{"formula": "monoclinic Cd2CoWO6", "sg": "P21/c", "xc": "r²SCAN+U", "calculated least direct gap [eV]": 2.40}
{"formula": "triclinic BaCdAu2(CN)6", "sg": "P1", "xc": "r2SCAN", "net moment [μB/atom]": 0.0}
{"formula": "cubic NaTl2InF6", "sg": "Fm-3m", "xc": "r2SCAN", "electronic permittivity by r2SCAN": 2.85}
{"formula": "cubic LiCdSb", "sg": "F-43m", "xc": "HSE06", "calculated least direct gap [eV]": 0.98}
{"formula": "SrFe2O2S2", "sg": "P-3m1", "xc": "r2SCAN", "calculated least direct gap [eV]": 1.19}
{"formula": "monoclinic Rb2Be2O3", "sg": "P21/c", "xc": "r2SCAN", "volume [Å³/atom]": 18}
{"formula": "monoclinic Y2O2(SO4)", "sg": "C2/c", "xc": "r2SCAN", "energy of formation [eV/atom]": -3.0}
{"formula": "triclinic MnAs2O7", "sg": "P-1", "xc": "r²SCAN+U", "largest atomic moment [μB]": 2.58, "magnetisation [T]": 0.00, "lead of parallel spins over the best other order [meV per magnetic atom]": -1}
{"formula": "monoclinic Al2Se3", "sg": "Cc", "xc": "r2SCAN", "volume [Å³/atom]": 25, "measured": "volume 24.63 Å³/atom (diffraction)"}
{"formula": "orthorhombic CrO3", "sg": "Ama2", "xc": "PBE", "energy of formation [eV/atom]": -1.7, "measured": "CrO3 (orthorhombic, Ama2): formation enthalpy -584 kJ/mol, or -1.51 eV/atom"}
{"formula": "monoclinic CsFeCl4", "sg": "C2/m", "xc": "r²SCAN+U+rVV10", "energy of formation [eV/atom]": -1.5}
{"formula": "cubic CsAuF4", "sg": "Pm-3m", "xc": "r2SCAN", "volume [Å³/atom]": 31}
{"formula": "MnAuZn2", "sg": "Fm-3m", "xc": "r2SCAN", "density [g/cm³]": 10.67, "energy above competing phases [meV/atom]": 36, "cohesive energy [eV/atom]": 2.59, "states at Fermi level [per eV per atom]": 0.28}
{"formula": "orthorhombic TaW5BeGe", "sg": "Pmm2", "xc": "r2SCAN", "bulk modulus [GPa]": 263}
{"formula": "tetragonal LiMnSbO4", "sg": "P4/nmm", "case": "element: Mn", "xc": "PBEsol+U+V", "mean U by linear response [eV]": 6.36, "mean V to the ligands by linear response [eV]": 0.66, "d share of the valence-band top by PBEsol+U+V [%]": 15}
{"formula": "ZrMoB2", "sg": "Pmc21", "xc": "r2SCAN", "density [g/cm³]": 7.36, "energy above competing phases [meV/atom]": 89, "cohesive energy [eV/atom]": 6.63, "states at Fermi level [per eV per atom]": 0.16}
{"formula": "monoclinic CuC2O4·2H2O", "sg": "C2/m", "xc": "HSE06", "band gap by HSE06 [eV]": 4.20}
{"formula": "triclinic Na2Ni3RuO8", "sg": "P-1", "xc": "r²SCAN+U", "energy of formation [eV/atom]": -1.2}
{"formula": "Ba2Mg4PtHg3", "sg": "P4mm", "xc": "r2SCAN", "energy of formation [eV/atom]": -0.5}
{"formula": "tetragonal Pb2IClF2", "sg": "P4mm", "xc": "r²SCANh", "net moment [μB/atom]": 0.0}
{"formula": "orthorhombic SbOF", "sg": "Pmn21", "xc": "PBE", "calculated least direct gap [eV]": 2.90}
{"formula": "orthorhombic Sm3Lu3MoTe2", "sg": "Amm2", "xc": "the free ion's multiplets", "free f ion's effective moment at 300 K [μB]": 1.6}
{"formula": "tetragonal Cs2Se", "sg": "P42/mnm", "xc": "HSE06", "calculated least direct gap [eV]": 1.93}
{"formula": "monoclinic LiCuVF7", "sg": "C2", "xc": "r²SCAN+U", "energy of formation [eV/atom]": -2.7}